Calculated properties

chromium(III) oxychloride, two-dimensional crystal | DFT-PBE | maximum site-projected spin moment: 2.805 Bohr magnetons
IrMn (No. 123), -3% strain applied along the [110] axis | DFT-PBEsol (remark: doubtful) | maximum site-projected spin moment: 1.026 Bohr magnetons
pyrochlore Tl2Mn2O7 | PBE+U | maximum site-projected spin moment: 3.220 Bohr magnetons [experiment: ordered moment = 2.91 μB (for Mn, neutron diffraction)]
nickel gallate (No. 160) | DFT-PBE | maximum site-projected spin moment: 1.481 Bohr magnetons
CdMnSeTe (R3m), spins ferromagnetic | WC | maximum site-projected spin moment: 4.122 Bohr magnetons
Na3Fe2ZnF9 (No. 123) | DFT-r2SCAN | maximum site-projected spin moment: 3.700 Bohr magnetons
Cs3NiF5 (No. 127) | DFT-r2SCAN | maximum site-projected spin moment: 1.720 Bohr magnetons
BaMnPAs (No. 139) | TPSS | maximum site-projected spin moment: 3.060 Bohr magnetons
GeCrTe3 (No. 148), +2% equibiaxial strain in (0001) | LDA+U | maximum site-projected spin moment: 3.541 Bohr magnetons [experiment: unstrained GeCrTe3 (layered van der Waals crystal, ferromagnetic, R-3): ordered moment = 3 μB (single crystal, for Cr, 10 K, magnetization)]
Cu5FeF8 (No. 166) | DFT-r2SCAN | maximum site-projected spin moment: 4.180 Bohr magnetons
AgCrSSe (R3m) | revPBE | maximum site-projected spin moment: 2.808 Bohr magnetons
NdGeSi (No. 74), -4.5% equibiaxial strain in (001) | DFT-PBE | maximum site-projected spin moment: 3.053 Bohr magnetons | average in-plane stress (tensile positive): -3.813 GPa
K2Ag3FeO4 (No. 72) | DFT-r2SCAN | maximum site-projected spin moment: 3.890 Bohr magnetons
nickel chromate (No. 63), +1% strain applied along the [100] axis | DFT-PBEsol | maximum site-projected spin moment: 1.388 Bohr magnetons | strain energy per atom: 0.597 meV atom⁻¹ | uniaxial stress σ (positive in tension): 1.778 GPa
Cd3Mn2O7 (I4/mmm) | DFT-r2SCAN | maximum site-projected spin moment: 2.750 Bohr magnetons
Cr8Ni12B6Sn3 (No. 225) | DFT-PBE | maximum site-projected spin moment: 0.000 Bohr magnetons